| crystal | symmetry | case | lab value | functional | calculated smallest valence-to-conduction band gap at the same k-point [eV] |
|---|---|---|---|---|---|
| GaAl2N3 | Cm | Cm order with 44% unlike pairs | GaAl2N3 (alloy, P63mc): band gap 4.87 eV (film, optical transmittance and reflectance) | HSE06@PBE | 4.660 |